Calculated properties

N12 predicts that S2Sr (Immm) has a calculated band gap of 0.76 eV. As measured, S2Sr (C2/c) has a band gap of 2.47 eV (nanostructure, diffuse reflectance).
HSE06 gives GaNi2Zr3 (P4/mmm) a calculated band gap of 0.00 eV.
HSE12 predicts that ordered MgS0.4Te0.6 (I-4m2) has a calculated band gap of 3.42 eV.
HSE06 predicts that Tl2CuSbS4 (I-42m) (remark: doubtful) has a calculated band gap of 0.60 eV.
HSE06 gives In2Al3P4Sb (Cm) a calculated band gap of 1.78 eV.
HSE06 predicts that As2BaMg2O8 (R-3) (at 1.5 GPa) has a calculated band gap of 5.74 eV.
N12 gives GeO6SiSn (P312) a calculated band gap of 2.40 eV.
AK13 predicts that Cd2SeS (P-4m2) (3 + 3 superlattice) has a calculated band gap of 2.28 eV.
SCAN predicts that ZrCuSn (P-6m2) (on the lattice of ZrCuGa) has a calculated band gap of 0.00 eV.
HSE06 predicts that ordered Mg0.25Hg0.75S (P3m1) (+2.25% [1-100]/[0001] shear strain) has a calculated band gap of 0.98 eV.
MS1 gives Cl6Cs2Zr (P-3m1) a calculated band gap of 4.18 eV. Experiment gives Cl6Cs2Zr (Fm-3m) an optical gap of 4.77 eV (nanostructure, UV-visible absorption onset).
HSE06 predicts that Ca2O3Zn (Cmc21) has a calculated band gap of 4.11 eV.
DD-r2SCANH predicts that In3AlSb4 (R3m) has a calculated band gap of 0.68 eV.
MS-PBEl predicts that GaO4ScZn (R3m) (+1.5% biaxial strain parallel to (0001)) has a calculated band gap of 2.64 eV.
evGW@r2SCAN predicts that Sc3GaAl2N6 (P3m1) has a calculated band gap of 4.81 eV.
HSE06 gives BiCePd (P63/mmc) (fixed CePdSb cell) a calculated band gap of 0.00 eV.
M06-SX gives ordered In0.5Al0.5Cl3 (C2) ((001)-plane biaxial strain: +1%, cell clamped out of plane) a calculated band gap of 5.63 eV.
HSE06 gives AlAs5Ga2In2 (Imm2) (fixed In2Ga2AlP5 cell) a calculated band gap of 1.56 eV.
HSE06 predicts that Sc4FeRu3In4 (Imm2) (remark: doubtful: a missing or small moment may come from starting with too little spin, or none) has a calculated band gap of 0.78 eV.
HISS+SOC predicts that CaRhCu4 (F-43m) (on the lattice of CaAgCu4) has a calculated band gap of 0.00 eV.
HSE06 gives ordered Sn0.75Ge0.25O2 (P-4m2) (at 10 GPa) a calculated band gap of 3.32 eV.
evGW0@r2SCAN predicts that O2Si (C2221) has a calculated band gap of 9.33 eV. When O2Si (phase not stated) is measured, the band gap is 9.0 eV (300 K).
HSE06 predicts that AgAlS3Zn (Cm) (fixed AgZnGaS3 cell) has a calculated band gap of 2.42 eV.
PBEsol predicts that Mo3Ru4Ti (P-6m2) has a calculated band gap of 0.00 eV.
SOGGA predicts that ordered Ca0.8Sr0.2O (I4/m) has a calculated band gap of 3.38 eV.
MS0 predicts that ordered Sc0.5Al0.5N (P-4m2) has a calculated band gap of 2.52 eV.
GAM predicts that BaN2Ti (P4/nmm) (fixed BaHfN2 cell) has a calculated band gap of 0.91 eV.
TASK gives In3GaSe2S2 (R3m) (at 6 GPa) a calculated band gap of 1.79 eV.
HSE06 predicts that CdSSeSn (R-3m) (fixed PbSnSSe cell) has a calculated band gap of 0.90 eV.
DD-PBE0 predicts that Cd2F6Zn (P-3m1) has a calculated band gap of 6.58 eV.
r2SCAN+D3(BJ) predicts that Ga3In3SSe5 (Cm) (+1.5% biaxial strain parallel to (001)) has a calculated band gap of 1.14 eV.
DD-RSH-CAM+SOC gives Ag2AuRbS2 (C2/m) (-0.8% biaxial strain parallel to (010)) a calculated band gap of 3.19 eV.